First-principles data

BSi₂P (I4̄2d, no. 122); mBJ; calculated smallest direct gap: 1.042 eV
Zn₃PdAg (C2/c, no. 15), at 7.5 GPa; GGA-PBEsol; density of states N(E) averaged over approximately EF ± 0.2 eV: 0.272 states/eV per atom
MgCdPb₄S₂Se₄ (Cm, no. 8); r²SCAN; εs: 38.1
In₃Ga₂AsSb₄ (R3m, no. 160); vdW-DF3-opt1 (remark: doubtful: it includes the strain energy of another functional's geometry); E_form: -0.10 eV per atom
CdLaSn (P6₃/mmc, no. 194); SevenNet-0 (machine-learned potential); B0: 44 GPa
Mg6CdZnTe8 (P4/mmm); BLYP (remark: doubtful); density of states N(E) averaged over approximately EF ± 0.4 eV: 0.297 states/eV per atom
Mo₃V (Cmcm, no. 63); MVS; density of states N(E) averaged over approximately EF ± 0.2 eV: 0.526 states/eV per atom
NbPtGa (F4̄3m, no. 216); vdW-DF3-opt1; ν_VRH: 0.332; polycrystalline longitudinal sound velocity: 4.957 km/s; polycrystalline transverse sound velocity: 2.489 km/s; Debye temperature (elastic): 316.5 K
MgCdS₂ (R3m, no. 160), +0.5% uniaxial strain along [0001]; B1WC; calculated smallest direct gap: 2.838 eV
LaS2 (C2/m); GGA-PBEsol; volume: 24.9 Å³/atom [expt.: LaS2 (Pnma): volume = 22.93 Å³/atom (diffraction)]
Ta₃TiRh₂ (P4mm, no. 99); r²SCAN; lowest optical phonon frequency at Γ (imaginary shown as negative): 79.76 cm^-1
Be₄Zn₃CdSe₈ (P1, no. 1); r²SCAN; εs: 8.8
SrH2PbO2BrCl (Cm), +3% uniaxial strain along [100]; r²SCANh; calculated electronic band gap: 4.35 eV
Zr3NbN4 (I4/mmm); HSE; density of states N(E) averaged over approximately EF ± 0.2 eV: 0.334 states/eV per atom
Al₃As₂Sb (P3m1, no. 156); PET-OMat-S (machine-learned potential); E_form: -0.34 eV per atom
Ca₄SiGeO₈ (F222, no. 22); HISS; electron effective mass m*: 0.46 mₑ
TaRhIrAl (Pmmm); MACE-MPA-0 (machine-learned potential); volume: 15.0 Å³/atom
calcite (CaCO₃), +0.75% biaxial strain in the (10-10) plane; GW (G₀W₀@HSE06); calculated electronic band gap: 8.64 eV
V2B (I4/mcm); GGA-PBEsol; C33: 458.2 GPa; C44: 232.3 GPa; highest Γ-point phonon frequency of the simulation cell: 635.2 cm^-1; ν_VRH: 0.187; polycrystalline longitudinal sound velocity: 9.323 km/s; polycrystalline transverse sound velocity: 5.784 km/s
Rh₂ZnGe (P4/mmm, no. 123); r²SCAN; (ρλ)_ab: 12.03 10⁻¹⁶ Ω m²; ρλ figure of merit for c-axis transport: 22.77 10⁻¹⁶ Ω m²
RuGa₂ (Fddd, no. 70), -1% biaxial strain in the (100) plane; GGA-PBEsol; volume: 13.7 Å³/atom
Ag₂CdVTe₄ (I4̄2m, no. 121); HSE; magnetization M: 0.13 Bohr magnetons per atom
VInO₂ (R3̄m, no. 166); HISS; largest on-site spin moment: 1.683 μB
BaPbSe₂ (P6₃/mmc, no. 194); SCAN; directionally averaged hole effective mass (harmonic mean): 0.570 mₑ